Nb2Ti2GeSi in P4mm | BEEF-vdW | cell volume per atom: 16.2 Å³/atom
Nb-Rh compound NbRh in P4/mmm | BEEF-vdW | cell volume per atom: 16.0 Å³/atom [measured: volume = 15.38 Å³/atom (diffraction)]